Computed values

formula	symmetry	system	functional	remark	result	measured
CsI2	C2/m	-	DFT-r2SCAN	-	computed Eg^dir 1.888 eV	-
TaNb3CN3	P3m1	-	DFT-PBEsol	-	min. optical phonon freq. at Γ (imag. as negative) 53.20 1/cm	-
strontium superoxide	C2/c, monoclinic	-	DFT-r2SCAN	-	mass density 4.074 g/cm3; ⟨dNN⟩ 1.575 angstrom; lattice parameter a 4.903 angstrom; b-axis length 7.947 angstrom; lattice constant c 6.356 angstrom; angle β between the conventional lattice vectors a and c 93.67 °	-
Mn2CaNP	Cmcm, orthorhombic	-	mBEEF	-	net spin moment 0.6 Bohr magnetons per atom	-
WRuCoPd	Pmmm	-	DFT-r2SCAN	-	volume per atom 14 Å³ per atom	-
Zn2Ba3P4	C2/m, monoclinic	-	DFT-PBEsol	-	min. optical phonon freq. at Γ (imag. as negative) 55.15 1/cm	-
PbNa2Br4	Cmmm, orthorhombic	-	MACE-MPA-0 (machine-learned potential)	-	volume per atom 34 Å³ per atom	-
ZrTeSe2S2	P-1, triclinic	-	r²SCAN+D3(BJ)	-	computed E_gap 0.9 eV	-
Mo4W3Nb2	P-3m1, trigonal	-	AM05	doubtful: it includes the strain energy of another functional's geometry	ΔHf -0.1 eV atom⁻¹	-
FeNaO3	R-3, rhombohedral	-	r²SCANh	-	computed Eg^dir 2.591 eV; maximum local spin moment 2.598 μ_B	-
Ga2CuAsS2	I-4m2, tetragonal	-	HISS	-	volume per atom 20 Å³ per atom	-
SrBa2O3	Cmcm, orthorhombic	external pressure of 6 GPa	DFT (LDA)	-	volume per atom 17 Å³ per atom	-
Al2ScYN4	P2/m, monoclinic	biaxially strained by +3.6% in the (001) plane, cell otherwise fixed	GW (G0W0@r²SCAN)	doubtful: the result may have an error that comes from the set-up or the analysis	computed E_gap 1.7 eV	-
Mg4TeSe3	P-43m, cubic	-	DFT-r2SCAN	-	longitudinal wave speed cL in a polycrystal 4.488 km/s; polycrystalline shear wave velocity 2.215 km/s; Debye temperature (elastic) 244.0 K	-
PtKO6I	P312, trigonal	(11-20) biaxial strain, ε = -0.75%	DFT-PBEsol	-	volume per atom 15 Å³ per atom	-
ScZr2Mg	I-4m2	-	optPBE-vdW	-	volume per atom 23 Å³ per atom	-
BiAgSrBa	F-43m, cubic	in the BaCaAgBi lattice	TM	-	computed E_gap 0.0 eV	-
Au2SiSe3	Cc, monoclinic	-	r²SCAN+SOC	-	effective mass of electrons 0.56 m0	-
TiHf2S3Se3	R3, rhombohedral	-	r²SCAN+rVV10	-	volume per atom 23 Å³ per atom	-
Ga3InP4	Pm, monoclinic	external pressure of 6 GPa	DFT-HSE06	-	min. optical phonon freq. at Γ (imag. as negative) 54.84 1/cm	-
BaHSI	P63mc	-	WC	without LO-TO splitting	highest-frequency Γ mode without LO–TO splitting 2551 1/cm	-
AgZnVS2O2	C2	-	TASK	-	mh* (harmonic average over directions) 0.801 m0	-
Fe2LaSi2	I4/mmm, tetragonal	-	AM05+SOC	-	density of states within about 0.2 eV of the Fermi energy 0.662 states/eV per atom	-
ZrBa2Li2SeS4	C2/m, monoclinic	-	DFT-r2SCAN	-	effective mass of electrons 0.57 m0	-
ScVO4	P2/c	-1.6% uniaxial strain along [010]	DFT-HSE06	-	computed E_gap 3.4 eV	unstrained ScVO4 (I41/amd): optical gap 3.49 eV (77 K, lowest band of the luminescence excitation spectrum)
Ti2ZrC3	Immm	-	DFT-r2SCAN	-	electron-phonon interaction constant lambda 0.250; electronic MFP λe (T = 300 K) 16.59 nm	-
Hg2Mg5S6Se	Imm2, orthorhombic	-	DFT-PBEsol	-	volume per atom 24 Å³ per atom	-
SnRhMnTi	F-43m, cubic	-	r²SCAN+rVV10	-	volume per atom 15 Å³ per atom	-
Sn3STe3Se2	P1, triclinic	-	HISS	-	computed E_gap 0.0 eV	-
Zn5CdSSe5	Pm, monoclinic	in the MgZn5SSe5 lattice	DFT-r2SCAN	-	min. optical phonon freq. at Γ (imag. as negative) 38.41 1/cm; average ε∞ 6.273; static refractive index n(0) averaged over directions 2.505	-
In2Ni2Ge	P-3m1, trigonal	-	DFT (LDA)	doubtful: it includes the strain energy of another functional's geometry	ΔHf -0.2 eV atom⁻¹	-
AgPdY2	P4/mmm, tetragonal	-	HSE03	-	volume per atom 23 Å³ per atom	-